{"compound": "BaSrZrNbO6", "space_group": "F-43m, cubic", "method": "PBE", "remark": "doubtful", "density of states within about 0.4 eV of the Fermi energy [states/eV per atom]": 0.194}
{"compound": "SnZn2O3", "space_group": "Cm", "method": "SevenNet-l3i5 (machine-learned potential)", "ΔHf [eV/atom]": -1.23}
{"compound": "fluorite-type PtAl2", "system": "(111) surface, t_film = 6.8 Å", "method": "PBEsol+SOC", "density of states within about 0.2 eV of the Fermi energy [states/eV per atom]": 0.451}
{"compound": "ordered Sc0.25Ga0.25Al0.5N", "space_group": "P3m1, trigonal", "system": "neutral Al on the Ga site (Al_Ga), 32-site supercell", "method": "LDA", "computed largest eigenvalue gap in the neighborhood of the Fermi level [eV]": 2.999, "computed energy gap between occupied and unoccupied states [eV]": 2.999}
{"compound": "zinc-blende HgTe", "system": "(110) surface, t_film = 6.9 Å", "method": "Stillinger-Weber (force field)", "surface formation energy [J/m²]": 0.42}
{"compound": "rhombohedral InSe", "system": "Ge-for-In substitution (Ge_In) (site 1 of 2), 1/14 substitution", "method": "HSE06", "computed largest eigenvalue gap in the neighborhood of the Fermi level [eV]": 0.251, "computed energy gap between occupied and unoccupied states [eV]": 0.000, "total spin magnetic moment of the cell [μ_B]": 1, "highest spin moment of any atom [μ_B]": 0.128, "expt.": "undoped InSe (R3m): band gap = 1.26 eV (300 K, Photoluminescence)"}
{"compound": "TiSnSe", "space_group": "P3m1, trigonal", "system": "(11-20) surface, t_film = 8.4 Å", "method": "LDA", "density of states within about 0.2 eV of the Fermi energy [states/eV per atom]": 0.869}
{"compound": "CsLuS2", "space_group": "R-3m", "system": "(11-20) surface, 6.0 Å film", "method": "r2SCAN", "ionization potential (IP) [eV]": 4.00}
{"compound": "ordered In0.5Ga0.5Se", "space_group": "P-3m1, trigonal", "system": "2D sheet, 2L", "method": "r2SCAN+D4", "electron affinity χ [eV]": 4.22}
{"compound": "PdSeS", "space_group": "P21/c, monoclinic", "system": "(001) surface, t_film = 8.7 Å", "method": "PBE", "E_vac − EF [eV]": 4.72}
{"compound": "P-AuBr", "system": "2D sheet, 2L", "method": "PBE0@PBE", "computed direct gap Eg,dir [eV]": 3.378}
{"compound": "ordered SnSe0.625S0.375", "space_group": "Cm, monoclinic", "method": "rev-vdW-DF2", "mean bond length at the S site for 3-fold coordination [Å]": 2.688, "mean bond length at the Se site for 3-fold coordination [Å]": 2.811}
{"compound": "ordered GeTe0.5Se0.5", "space_group": "Pmc21, orthorhombic", "system": "2D sheet, 1-layer slab", "method": "rev-vdW-DF2", "remark": "doubtful", "cleaving energy [J/m²]": 0.43}
{"compound": "Hf3W3C5", "space_group": "Cm, monoclinic", "system": "neutral missing C atom (V_C) (site 2 of 3), 33-site supercell", "method": "PBE", "density of states within about 0.4 eV of the Fermi energy [states/eV per atom]": 0.349}
{"compound": "cubic SiP2", "system": "(001) surface, t_film = 5.7 Å", "method": "PBE", "remark": "doubtful: it includes the strain energy of another functional's geometry", "surface formation energy [J/m²]": 0.41}
{"compound": "Sn3SSe5", "space_group": "Cm, monoclinic", "system": "2D sheet, 1-layer slab", "method": "r2SCAN+D3(BJ)", "remark": "doubtful", "electron affinity χ [eV]": 5.17}
{"compound": "PdSe2", "space_group": "Pa-3", "system": "P substituting for Se, 1 in 16", "method": "rVV10", "lattice parameter along the a axis [Å]": 6.308, "⟨d⟩ from the doped site to its 4 NNs [Å]": 2.445, "ΔV/V (per-atom volumes) [%]": -1.318}
{"compound": "NiCu2Li", "space_group": "P4/mmm", "system": "Ga substituting for Li, 1 in 8", "method": "LDA", "lattice parameter along the a axis [Å]": 3.480, "unit-cell edge length c [Å]": 3.505, "⟨d⟩ from the doped site to its 12 NNs [Å]": 2.478, "ΔV/V (per-atom volumes) [%]": 0.792}
{"compound": "Hf2InC MAX phase", "system": "Sn-for-In substitution (Sn_In), ε_biaxial = +1.5%, strain plane (0001) in the ordered-cell basis, Sn doping level 25%", "method": "PBE", "lattice parameter along the a axis [Å]": 3.374, "unit-cell edge length c [Å]": 14.66, "⟨d⟩ from the doped site to its 12 NNs [Å]": 3.229, "ΔV/V (per-atom volumes) [%]": -0.682}
{"compound": "Rb2KScH6", "space_group": "Fm-3m, cubic", "system": "(110) surface, t_film = 13.0 Å", "method": "HSE03", "computed direct gap Eg,dir [eV]": 3.805}
{"compound": "NbWCN", "space_group": "Pmm2", "system": "neutral C-on-N antisite, 32-atom cell, from the pure elements", "method": "PBEsol", "energy of formation [eV]": 1.36}
{"compound": "antifluorite Rb2Se", "space_group": "Fm-3m, cubic", "system": "(110) surface, t_film = 17.2 Å", "method": "PBE", "electron affinity χ [eV]": 1.83}
{"compound": "D022 TiAl3", "system": "(100) surface, t_film = 9.5 Å", "method": "PBEsol", "surface formation energy [J/m²]": 1.99}
{"compound": "NaZnAs", "space_group": "P4/nmm", "system": "(100) surface, 4.1 Å film", "method": "PBEsol", "ionization potential (IP) [eV]": 3.27}